crystal; space group; case; method; remark; result; experiment
In6GaAs3Sb4; Cm; at 1 GPa; r2SCAN; -; "longest center-to-vertex distance in the As coordination polyhedron 2.669 Å; ΔV/V -1.927 %"; -
1T-PdSe2; P-3m1; +2% uniaxial strain along [0001]; LDA; without LO-TO splitting; maximum zone-center phonon frequency (no LO-TO splitting) 232 cm⁻¹; unstrained PdSe2 (orthorhombic puckered pentagonal layered, Pbca): highest zone-centre phonon = 271.5 cm⁻¹ (300 K, Raman)
trigonal Al2Rh2Sn; P-3m1; -; PET-OMat-S (machine-learned potential); -; formation energy from the elements -0.63 eV per atom; -
Mg2CdZnO4; P-4m2; -; HSE06; -; calculated smallest direct gap 2.920 eV; -
orthorhombic AgAl; Pmmn; -; r²SCAN+SOC; -; density of electronic states g(E) within roughly 0.4 eV on either side of the Fermi level 0.234 states/eV per atom; -
monoclinic LiN9Na2; C2/m; -; DD-PBE0; -; calculated energy band gap 7.43 eV; -
tetragonal As2CsMg4P; P4/mmm; 1.5 GPa; r²SCAN+D3(BJ); without LO-TO splitting; maximum zone-center phonon frequency (no LO-TO splitting) 338 cm⁻¹; -
trigonal CdHg2S3; P3m1; -; LDA; -; V/N 23.8 A^3/atom; -
cubic Ir3Ni; Pm-3m; -; MACE-MPA-0 (machine-learned potential); -; "Hill shear modulus 165.2 GPa; Young's modulus (Voigt–Reuss–Hill average) 426.7 GPa; C11 516.1 GPa; C12 254.1 GPa; C44 192.8 GPa; VRH Poisson's ratio 0.292"; -
monoclinic Br2H4O2Sr; C2/m; -; PBEsol; -; calculated energy band gap 4.79 eV; -
orthorhombic HfNbNi; Ima2; -; r2SCAN; -; "density of electronic states g(E) within roughly 0.2 eV on either side of the Fermi level 0.967 states/eV per atom; intraband plasma frequency ω_p (isotropic average) 3.517 eV; orientation-averaged ρλ product 12.54 10⁻¹⁶ Ω m²"; -
monoclinic N6Zn; C2; -; PBEsol; doubtful; average electron effective mass 1.41 mₑ; -
rhombohedral AgPdPt3Sr; R3m; -; PET-OMAD-S (machine-learned potential); -; incompressibility 143 GPa; -
rhombohedral IrNiPtSi3; R3m; -; PBEsol; without LO-TO splitting; maximum zone-center phonon frequency (no LO-TO splitting) 419 cm⁻¹; -
hexagonal LaSiZn; P63/mmc; -; r2SCAN; -; frequency of the lowest Γ-point optical mode (negative values denote imaginary frequencies) 102.6 cm⁻¹; -
tetragonal LiNa2RbS2; P4mm; -; AM05; -; average electron effective mass 0.32 mₑ; -